1. Sr<sub>2</sub>CaMgCd<sub>2</sub>Sb<sub>2</sub>As<sub>2</sub> in Cm, no. 8: DFT-HSE06 E<sub>form</sub> -0.9 eV atom⁻¹
2. LaYTa<sub>2</sub>O<sub>8</sub> in P2/c, no. 13, 2 + 2 superlattice: BLYP calculated bandgap energy 4.0 eV
3. MoWIrPt<sub>5</sub> in Cm, no. 8, 2 + 2 superlattice: DFT-r2SCAN average volume per atom 15 Å³ per atom
4. Y<sub>2</sub>C<sub>3</sub>N<sub>6</sub> in C2/m, no. 12: DFT-PBEsol strong-absorption onset (α = 10 μm⁻¹) 3.658 eV, reflectance at 589 nm 17.51 %, index of refraction at 589 nm 2.439, extinction coefficient κ (λ = 589 nm) 0.000, index of refraction at 193 nm 1.828, extinction coefficient κ (λ = 193 nm) 1.533
5. KRbCu<sub>2</sub>C<sub>4</sub> in P4/mmm, no. 123, 1 + 1 superlattice: PET-MAD-S 1.6+D3(BJ) (machine-learned potential) bulk elastic modulus 34 GPa
6. Ta<sub>2</sub>WAl in P4/mmm, no. 123: DFT (LDA) density of electronic states g(E) within roughly 0.4 eV on either side of the Fermi level 0.604 states/eV per atom
7. Rb2AgCuTe2 in P-6m2, hexagonal: DFT-HSE06 density ρ 4.952 g/cm³, average nearest-neighbor distance 3.057 Å, lattice parameter along the a axis 4.681 Å, c-axis lattice parameter 10.56 Å, average distance from Rb to its 12 nearest neighbors 3.778 Å
8. RhPtAg in P2/m, no. 10, 1 + 1 superlattice: DFT-HSE06 Debye temperature Θ<sub>D</sub> from the average sound velocity 285.4 K
9. Ru2BC in P-6m2, 1 + 1 superlattice: MACE-MPA-0 (machine-learned potential) E<sub>form</sub> 0.1 eV atom⁻¹
10. Hf<sub>2</sub>Cu<sub>2</sub>SnSiP<sub>2</sub> in P-4m2, no. 115: DFT-r2SCAN lattice parameter along the a axis 3.677 Å, c-axis lattice parameter 9.478 Å, density ρ 8.979 g/cm³, average nearest-neighbor distance 2.551 Å, average distance from Hf to its 12 nearest neighbors 2.915 Å
11. AuMnS<sub>2</sub> in P2/c, no. 13: DFT-PBEsol average distance from Mn to its 6 nearest neighbors 2.286 Å
12. TaTiCo<sub>6</sub> in I4mm, no. 107, 1 + 1 superlattice: MACE-MPA-0 (machine-learned potential) average volume per atom 12 Å³ per atom
13. Zr<sub>2</sub>Mn<sub>2</sub>Co<sub>2</sub>SnPb in P-4m2, no. 115, 1 + 1 superlattice: TM (remark: not the ground state) density of electronic states g(E) within roughly 0.4 eV on either side of the Fermi level 0.971 states/eV per atom, spin polarisation of the electronic states near the Fermi level -57.27 %, maximum local spin moment 3.067 Bohr magnetons
14. Bi4TeSeS in R3m, 1 + 1 superlattice: r2SCAN+D3(BJ) E<sub>form</sub> -0.3 eV atom⁻¹
15. B19 WIr: DFT-r2SCAN average volume per atom 15 Å³ per atom; vs expt.: volume 14.78 Å³/atom (diffraction)
16. Ba<sub>2</sub>FeRuO<sub>6</sub> in Fm-3m, no. 225: OFR2 density of electronic states g(E) within roughly 0.4 eV on either side of the Fermi level 0.461 states/eV per atom, spin polarisation of the electronic states near the Fermi level 53.64 %, maximum local spin moment 3.857 Bohr magnetons
17. Ga2TeS in P63mc: PET-OMat-S+D3(BJ) (machine-learned potential) E<sub>form</sub> -0.4 eV atom⁻¹
18. ZrCd<sub>6</sub> in Fm-3m, no. 225: DFT-HSE06 average volume per atom 24 Å³ per atom
19. PdPt<sub>2</sub>NiSiGe in P3m1, no. 156, 1 + 1 superlattice: WC density of electronic states g(E) within roughly 0.4 eV on either side of the Fermi level 0.331 states/eV per atom
20. HfTiCo2B6 in C2/m, monoclinic, periodic 2/2 multilayer: r2SCAN+rVV10 average volume per atom 9 Å³ per atom
21. AgGaS<sub>2</sub> in P-4m2, no. 115: DFT-HSE06 average volume per atom 22 Å³ per atom; vs expt.: AgGaS2 (I-42d): volume 21.30 Å³/atom (diffraction)
22. Pd<sub>3</sub>AuIn in C2/c, no. 15: MACE-MPA-0 (machine-learned potential) average volume per atom 17 Å³ per atom
23. BaSr<sub>3</sub>In<sub>4</sub>As<sub>4</sub> in I4mm, no. 107: DFT-PBEsol calculated bandgap energy 0.0 eV
24. L10 VRh: RPA@PBEsol (remark: doubtful: it includes the strain energy of another functional's geometry) E<sub>form</sub> -0.4 eV atom⁻¹
25. BeCu2SiS4 in Amm2: SCAN (remark: doubtful: it includes the strain energy of another functional's geometry) E<sub>form</sub> -0.7 eV atom⁻¹
26. Pt<sub>3</sub>PdCoNiSi<sub>3</sub>Ge<sub>3</sub> in P1, no. 1, 2 + 2 superlattice: MACE-MPA-0 (machine-learned potential) bulk elastic modulus 146 GPa
27. ErHCl, sheet: r2SCAN+D3(BJ) density of electronic states g(E) within roughly 0.2 eV on either side of the Fermi level 2.083 states/eV per atom, spin polarisation of the electronic states near the Fermi level -97.15 %, maximum local spin moment 2.789 Bohr magnetons
28. ScCoC<sub>2</sub> in Amm2, no. 38: WC calculated bandgap energy 0.0 eV
29. ZnCdSe<sub>2</sub> in P3m1, no. 156, 3 + 3 superlattice: Stillinger-Weber (force field) bulk elastic modulus 60 GPa
30. TaCo2Al in Fm-3m: EAM (force field) average volume per atom 14 Å³ per atom
31. FeCo<sub>4</sub> in I4/m, no. 87: MACE-MPA-0 (machine-learned potential) E<sub>form</sub> 0.0 eV atom⁻¹
32. Sc<sub>2</sub>AuTl in P4/mmm, no. 123: AM05 density of electronic states g(E) within roughly 0.4 eV on either side of the Fermi level 0.880 states/eV per atom